First-principles data

tetragonal Pb₄Ga₄GeS₁₂ [P4̄2₁c] was studied in DD-PBE0, where its calculated energy gap equals 3.2 eV. In experiments on it, the band gap is 2.35 eV (optical spectrum).
Within r2SCAN meta-GGA, Sr4Ga3Si [Pmm2] is found to have a formation enthalpy of -0.5 eV per atom.
Within DFT (PBEsol), orthorhombic BiAsTe [Pnma] is found to have a formation enthalpy of 0.0 eV per atom.
Within DFT (PBEsol), Mg2ZnBN3 [P63/mmc] is found to have a Voigt–Reuss–Hill shear modulus of 39.53 GPa, a polycrystalline Young's modulus (Hill) of 106.6 GPa, an elastic modulus C11 of 185.7 GPa, an elastic modulus C12 of 96.62 GPa and an elastic modulus C13 of 58.90 GPa.
monoclinic AgPb₂As₃ [Cc] was studied in PET-OMat-S (machine-learned potential), where its min. optical phonon freq. at Γ (imag. as negative) equals 24.89 cm^-1.
Within r2SCAN meta-GGA, rhombohedral In₈As₃Sb₅ [R3m] is found to have an average volume per atom of 33 Å³/atom.
Within HSE06 hybrid DFT, trigonal Ga₄AlBAs₆ [P3m1] (-2% biaxial strain in the (11-20) plane) is found to have an average volume per atom of 21 Å³/atom.
orthorhombic ScZr₄In [Cmmm] was studied in HSE12s+SOC, where its calculated energy gap equals 0.0 eV.
cubic WGaI₆ [F4̄3m] was studied in WC, where its density of states within about 0.2 eV of the Fermi energy equals 0.778 states/eV per atom.
orthorhombic Ga₆AlN₃As₄ [Imm2] was studied in DFT (PBEsol), where its average volume per atom equals 17 Å³/atom.
rhombohedral Li₂MgZnN₂ [R3m] was studied in AFQMC, where its cohesive energy Ec equals 3.256 eV per atom.
Within r2SCAN meta-GGA, tetragonal TaNb₉ [P4/mmm] (+1% biaxial strain in the (001) plane) is found to have a unit cell dimension a of 3.333 Å, a c lattice constant of 16.30 Å, a mass per unit volume of 9.326 g/cm3, a nearest-neighbor distance averaged over all atoms of 2.863 Å, a shortest Nb–neighbor distance in the first coordination shell of 2.858 Å and a longest center-to-vertex distance in the Nb coordination polyhedron of 2.872 Å.
Within HSE06 hybrid DFT, triclinic NaAgTa₂N₄ [P1] is found to have an energy relative to the I4̄ ordering of 1.037 meV per atom.
monoclinic Pd₇Al₃ [C2/m] was studied in r2SCAN meta-GGA, where its average volume per atom equals 14 Å³/atom.
Within PET-OMat-S (machine-learned potential), orthorhombic Li₂GeSe₃ [Imm2] is found to have a Voigt–Reuss–Hill shear modulus of 10.84 GPa, a polycrystalline Young's modulus (Hill) of 28.83 GPa, a Voigt-Reuss-Hill Poisson ratio ν_VRH of 0.330, a speed of sound (longitudinal, polycrystalline) of 3.402 km/s, a vt (polycrystal) of 1.714 km/s and a Debye temperature from elastic wave velocities of 197.6 K.
Within r2SCAN+D3(BJ), triclinic C₄H₅N₃Se [P1̄] is found to have a formation enthalpy of 0.0 eV per atom.
Within DFT (PBEsol), tetragonal MnAl [P4/mmm] (-2.25% uniaxial strain along [001]) is found to have an average volume per atom of 13 Å³/atom.
Within PET-OMat-S (machine-learned potential), rhombohedral CoNi [R3̄m] is found to have a relative total energy (P4/mmm phase taken as zero) of 3.71 meV per atom.
Within r2SCAN meta-GGA, AuSn2Sb3 [Cc] is found to have an average volume per atom of 34 Å³/atom.
triclinic Ba₄SnGe₃O₁₂ [P1] (-1% biaxial strain in the (001) plane) was studied in DFT (PBEsol), where its CBM effective mass equals 0.52 m_e.
monoclinic CrPd₂O₆ [C2/m] (spins ferromagnetic) was studied in LDA+U, where its highest spin magnetic moment among all atomic sites equals 2.334 μ_B.
Within revTPSS, orthorhombic Ba₂C₃ [Pnnm] is found to have a hole effective mass (harmonic mean over directions) of 0.945 m_e.
Within PBEsol+DMFT, Mn2CoMg [F-43m] (on the lattice of Mn2CoAl) is found to have a calculated energy gap of 0.0 eV.
Cu2CoSn [F-43m] was studied in r2SCAN meta-GGA, where its mass per unit volume equals 9.522 g/cm3, its nearest-neighbor distance averaged over all atoms equals 2.584 Å, its unit cell dimension a equals 5.968 Å and its mean Cu-site bond distance (CN = 8) equals 2.584 Å.
Within GLLB-SC, ilmenite-type LiNbO₃ (+2.25% uniaxial strain along [1-100]) (remark: doubtful) is found to have a CBM effective mass of 2.83 m_e.
Within r2SCAN meta-GGA, monoclinic Zr₄Hg [C2/m] is found to have a mass per unit volume of 8.289 g/cm3, a nearest-neighbor distance averaged over all atoms of 3.053 Å, a unit cell dimension a of 10.95 Å, a cell parameter along the b axis of 3.303 Å, a c lattice constant of 7.755 Å and a conventional-cell β of 126.2 deg.
Within DFT (PBEsol), tetragonal Y₄PtNi₃ [I4/mmm] is found to have a formation enthalpy of -0.6 eV per atom.
Within r2SCAN+rVV10, monoclinic NiAlCl₆ [C2/m] is found to have an average volume per atom of 21 Å³/atom.
Within MACE-MPA-0 (machine-learned potential), orthorhombic ThTlCuSe₃ [Cmcm] is found to have an average volume per atom of 28 Å³/atom. In the lab, ThTlCuSe3 (Cmcm) shows a volume of 26.79 Å³/atom (100 K, diffraction).
trigonal LaFeN₂ [P3₁21] was studied in rSCAN, where its density of states within about 0.4 eV of the Fermi energy equals 0.560 states/eV per atom, its spin polarization ratio near the Fermi energy equals -25.42 % and its highest spin magnetic moment among all atomic sites equals 2.449 μ_B.
Within TASK, Na4CdAs2 [R-3m] is found to have a hole effective mass (harmonic mean over directions) of 0.993 m_e.
Within HSE06 hybrid DFT, SrCu2TiS4 [I222] (at 3 GPa) is found to have a calculated Eg (direct) of 0.999 eV.